Benchmark for Li6FeCl8 (Fm-3m)

Lattice constant a: calculated: DFT (PBE) 10.31 Å; r2SCAN meta-GGA 10.2 Å | lab: 10.293 Å (powder, X-ray diffraction); 10.311 Å (neutron powder diffraction)